Computed values

silver tantalum oxide (AgTaO3) (R-3, rhombohedral); HSE06; calculated smallest direct band-gap energy Eg,dir 4.01 eV
gold iridium iodide (Au3IrI6) (R-3, rhombohedral); HSE06; calculated smallest direct band-gap energy Eg,dir 2.37 eV
Cs2Pd2Se4Te (Fmmm, orthorhombic); HSE06; calculated smallest direct band-gap energy Eg,dir 1.17 eV
BiLaOTe2 (R-3m, rhombohedral); HSE06; calculated smallest direct band-gap energy Eg,dir 1.76 eV
double perovskite La2LiO6Ru; HSE06; calculated smallest direct band-gap energy Eg,dir 2.55 eV
Fr3AuSn4 (Imm2); HSE06; calculated smallest direct band-gap energy Eg,dir 1.27 eV
Cs2S3Si (C2/m, monoclinic); PBE; calculated smallest direct band-gap energy Eg,dir 2.96 eV
NaCl-type ILi; r²SCAN; calculated smallest direct band-gap energy Eg,dir 5.13 eV; vs measured: band gap 6.4 eV
O3SbTl (P-31c, trigonal); HSE06; calculated smallest direct band-gap energy Eg,dir 3.27 eV
BBaLiO7Si2 (C2, monoclinic); HSE06; calculated smallest direct band-gap energy Eg,dir 7.85 eV
wurtzite AsGa; HSE06; calculated smallest direct band-gap energy Eg,dir 1.44 eV; vs measured: AsGa (F-43m): band gap 1.5 eV (0 K)
strontium calcium fluoride (Sr3CaF8) (Pm-3m, cubic); PBE; calculated smallest direct band-gap energy Eg,dir 6.75 eV